Simulation summary

B1 Pt2 in #194 / rev-vdW-DF2 / volume per atom 12.8 Å3/atom
orthorhombic SrPbO3 / DFT (PBE) / volume per atom 15.3 Å3/atom [experiment: volume = 14.54 Å³/atom (diffraction)]
layered monoclinic GeS2 / r²SCAN+D3 / volume per atom 25.9 Å3/atom [experiment: volume = 25.78 Å³/atom (diffraction)]
F1 Hg1 in #139 / DFT (r2SCAN) / volume per atom 18.5 Å3/atom [experiment: volume = 18.25 Å³/atom (diffraction)]
Mg2GeSe4 in Pnma / SCAN / volume per atom 23.8 Å3/atom
La1 O4 P1 in #14 / DFT (PBE) / volume per atom 13.2 Å3/atom [experiment: volume = 12.74 Å³/atom (diffraction)]
PrNi in Cmcm / MS2 / volume per atom 21.3 Å3/atom [experiment: volume = 22.06 Å³/atom (diffraction)]
Cl1 Mo1 Na3 O4 in #129 / DFT (PBE) / volume per atom 17.3 Å3/atom [experiment: volume = 16.66 Å³/atom (296 K, diffraction)]
Al3 Pt2 in #164 / vdW-DF2 / volume per atom 17.4 Å3/atom
NaCl-type NdN / DFT (r2SCAN) / volume per atom 17.1 Å3/atom [experiment: volume = 17.08 Å³/atom (diffraction)]
CsCl-type TmAu in Pm-3m / hybrid DFT (HSE06) / volume per atom 22.1 Å3/atom [experiment: volume = 21.73 Å³/atom (diffraction)]
Cs2 O12 Te1 W3 in #173 / MS2 / volume per atom 16.2 Å3/atom [experiment: volume = 16.03 Å³/atom (296 K, diffraction)]
rock-salt CaSe / DFT (PBE) / volume per atom 26.4 Å3/atom
Ir1 Zr1 in #221 / revPBE+D3 / volume per atom 17.3 Å3/atom [experiment: volume = 18.26 Å³/atom (diffraction)]
c-Zr3N4 / r²SCAN-L / volume per atom 11.1 Å3/atom [experiment: volume = 10.94 Å³/atom (diffraction)]
Mn3Si in Fm-3m / HSEsol / volume per atom 14.1 Å3/atom [experiment: volume = 11.71 Å³/atom (diffraction)]
Si3 U1 in #221 / B3LYP / volume per atom 17.4 Å3/atom [experiment: volume = 16.44 Å³/atom (diffraction)]
body-centered orthorhombic BeH2 / MACE-MPA-0 (a learned potential that was trained on PBE), at its own relaxed structure and not DFT's / volume per atom 7.8 Å3/atom [experiment: volume = 8.09 Å³/atom (diffraction)]
Co1 P1 S3 in #12 / B3LYP (remark: it relaxed far from the starting structure) / volume per atom 34.3 Å3/atom
GdRh in Pm-3m / r²SCAN+D4 / volume per atom 20.2 Å3/atom [experiment: volume = 20.27 Å³/atom (diffraction)]
filled skutterudite LaRu4P12 / r²SCAN+D3 / volume per atom 15.3 Å3/atom
Pd2MnSn in Fm-3m / optB88-vdW / volume per atom 16.5 Å3/atom [experiment: volume = 16.25 Å³/atom (diffraction)]
cubic Laves phase LaPt2 / vdW-DF2 / volume per atom 22.4 Å3/atom [experiment: volume = 19.43 Å³/atom (diffraction)]
YTe3 in Cmcm / B3LYP (remark: it relaxed far from the starting structure) / volume per atom 40.9 Å3/atom
K2Si4O9 wadeite / SCAN / volume per atom 12.0 Å3/atom [experiment: volume = 12.00 Å³/atom (diffraction)]
frohbergite (FeTe2) / r²SCAN+D4 / volume per atom 20.9 Å3/atom [experiment: volume = 21.44 Å³/atom (diffraction)]
Bi4 Pb7 Se13 in #12 / r²SCAN0 / volume per atom 29.6 Å3/atom [experiment: volume = 28.80 Å³/atom (300 K, diffraction)]
Pd1 Te2 in #164 / RPBE / volume per atom 26.2 Å3/atom [experiment: volume = 23.90 Å³/atom (113 K, diffraction)]
S1 Si1 Zr1 in #129 / DFT (PBE) / volume per atom 17.1 Å3/atom [experiment: volume = 16.86 Å³/atom (diffraction)]
MgCu2 in Fd-3m / PBEsol, at 300 K with vibrations, on the crystal relaxed again in that / volume per atom 14.1 Å3/atom [experiment: volume = 14.42 Å³/atom (diffraction)]
cubic BAs / r²SCAN+rVV10 / volume per atom 13.6 Å3/atom [experiment: volume = 13.63 Å³/atom (diffraction)]
Br2 Ti1 in #164 / BEEF-vdW / volume per atom 28.6 Å3/atom